* orthorhombic SrPbBa2O4 (Cmmm): r²SCAN highest zone-centre vibration of the computed cell 428.7 cm⁻¹
* rhombohedral LuHBr (R-3m): rVV10 volume 19.0 Å³/atom
* orthorhombic SiH3Br (Cmc2_1), at 2 gigapascals: HSE06+D3 lattice constant a 6.779 Å, lattice constant b 5.426 Å, lattice constant c 8.232 Å, density 2.435 g/cm³, mean distance to the nearest neighbour 1.623 Å, shortest distance from Br to its first shell of neighbours 2.240 Å
* B2 RuSc: LDA volume 15.4 Å³/atom; vs observed: volume 16.43 Å³/atom (diffraction)